Formula, Symmetry, System, Method, Remark, Result, measured
Mg2Pb, Fm-3m, -, SCAN, -, E_form -0.24 eV atom⁻¹, "formation enthalpy -12.5 kcal/mol, or -0.181 eV/atom (298 K)"
Cl2NbS2, "C2/m, monoclinic", -, DFT (r2SCAN), -, lattice parameter a 6.317 angstrom; b lattice parameter 11.140 angstrom; c 7.008 angstrom; unit-cell angle β 110.75 deg, "a = 6.278, b = 11.091, c = 6.693 Å (crystal structure determination, on the paper's own axes)"
zinc-blende ZnSe, "F-43m, cubic", -, rVV10, -, modulus of elasticity in shear (isotropic) 25.6 GPa; E (polycrystalline average) 66.8 GPa; isotropic Poisson's ratio 0.303; C11 77.8 GPa; C12 46.0 GPa; C13 46.0 GPa, "shear modulus 29.1 GPa, Young's modulus 68.9 GPa, Poisson's ratio 0.28 (polycrystal, CVD), C11 81 GPa (298 K), C12 48.81 GPa (cubic, single crystal, 298 K)"
rock-salt lanthanum monophosphide, "Fm-3m, cubic", -, PBE+D3, -, E_form -1.59 eV atom⁻¹, formation enthalpy -1.57 eV/atom (NaCl type)
rock-salt rubidium chloride, -, -, r2SCAN+rVV10, -, high-frequency dielectric constant 2.29, electronic permittivity 2.19
monoclinic dicopper tin trisulfide, -, at the r2SCAN geometry, PBEsol-1/2, -, calculated E_g (direct) 0.33 eV, -
K2NiF4-type SRO214, -, -, BEEF-vdW, -, Ru spin moment 0.75 μB, -
Mg3Al2Si3O12, Ia-3d, -, optB88-vdW, -, mean atomic volume 9.6 Å3/atom, "volume 9.36 Å³/atom (30 K, diffraction)"
PbCrO4, P21/c, -, HSE06+D3, D3 may have made this false, modulus of elasticity in shear (isotropic) 22.2 GPa; E (polycrystalline average) 57.7 GPa; isotropic Poisson's ratio 0.298; C11 104 GPa; C12 17.8 GPa; C13 30.6 GPa, -
Bi2Ge3O9, "P63/m, hexagonal", -, DFT (LDA), -, E_form -1.78 eV atom⁻¹, -
zinc-blende AlP, F-43m, -, DFT (r2SCAN), -, E_form -0.74 eV atom⁻¹, "formation enthalpy -164.4 kJ/mol, or -0.8519 eV/atom (zincblende, 298.15 K)"
zirconium triselenide, "P21/m, monoclinic", after r2SCAN+rVV10 structural relaxation, LAK, -, calculated E_g (direct) 1.15 eV, -
fcc iridium, "Fm-3m, cubic", -, OFR2, -, "sound velocity, longitudinal 5.55 km s⁻¹; shear-wave speed 3.23 km s⁻¹; Debye temperature 440 K", "longitudinal speed of sound 5380 m/s (fcc, 293 K), transverse speed of sound 3.29 km/s (polycrystal), Debye temperature 420 K (cubic)"
ZrSi2, Cmcm, -, DFT (r2SCAN), -, mean atomic volume 16.8 Å3/atom, volume 16.79 Å³/atom (diffraction)
alpha-trimagnesium dibismuthide, -, -, hybrid DFT (HSE06), -, calculated VBM–CBM gap 0.20 eV, "Mg3Bi2 (amorphous): optical gap 0.26 eV (film, 85 K, as deposited, unannealed, optical absorption)"
Lu5Sn3, "P63/mcm, hexagonal", -, "r2SCAN, corrected for spin-orbit coupling", -, E_form -0.74 eV atom⁻¹, -
beta-plumbic oxide, "P42/mnm, tetragonal", -, "PET-OMATPES (a learned potential that was trained on r2SCAN), at its own relaxed structure and not DFT's", -, mean atomic volume 14.2 Å3/atom, volume 13.88 Å³/atom (diffraction)
Fe2B2O5, P-1, -, r2SCAN+D4, -, calculated E_g (direct) 0.76 eV, band gap 3.6 eV (absorption edge from diffuse reflectance)
B2 IrY, -, -, r2SCAN+D4, -, E_form -0.86 eV atom⁻¹, "formation enthalpy -132 kJ/mol (powder, direct synthesis calorimetry at 1473 K)"
PbFeO(BO3), Pnma, -, hybrid DFT (HSE06), in its own antiferromagnetic order, total magnetic moment per atom 0.00 μB/atom, -
hcp osmium, -, -, BLYP, -, C33 703 GPa; C44 215 GPa; C66 215 GPa, "C33 819.9 GPa (single crystal, 300 K), C44 270 GPa (single crystal), C66 268 GPa (single crystal)"
tetragonal pentamolybdenum trisilicide, -, -, DFT (r2SCAN), -, total magnetic moment per atom 0.00 μB/atom, -
rock-salt sodium iodide, -, -, HSEsol, -, Debye temperature 164 K, "Debye temperature 163.2 K (calorimetric, limit at 0 K)"
h-holmium manganite, -, -, vdW-DF2, 4f levels left out, calculated E_g (direct) 0.67 eV, "optical gap 1.35 eV (powder, absorption edge)"
orthorhombic As2BaZn2, -, -, DFT (r2SCAN), -, calculated E_g (direct) 0.54 eV, -
palladium monoselenide, "P42/mbc, tetragonal", -, B3LYP, -, mean atomic volume 21.1 Å3/atom, "volume 19.50 Å³/atom (153 K, diffraction)"
GeIn2Na2Se6, "Cc, monoclinic", -, revPBE+D3, -, mean atomic volume 27.4 Å3/atom, "volume 28.33 Å³/atom (293 K, diffraction)"
Sr-åkermanite (Sr2MgSi2O7), P-421m, -, DFT (PBE), -, lattice parameter a 8.090 angstrom; c 5.221 angstrom, "a = 8.01, c = 5.164 Å (powder X-ray diffraction)"
cubic zinc telluride, -, -, hybrid DFT (HSE06), -, mean atomic volume 29.0 Å3/atom, volume 28.22 Å³/atom (diffraction)
Ruddlesden–Popper Sr3Ti2O7, I4/mmm, -, r2SCAN0, -, calculated VBM–CBM gap 4.57 eV, band gap 3.2 eV (layered perovskite)
orthorhombic calcium metastannate, -, -, PBE+D3, -, E_form -2.35 eV atom⁻¹, -
diamond cubic Si, Fd-3m, -, DFT (PBEsol), -, lattice parameter a 5.434 angstrom, a = 5.43 Å (298 K)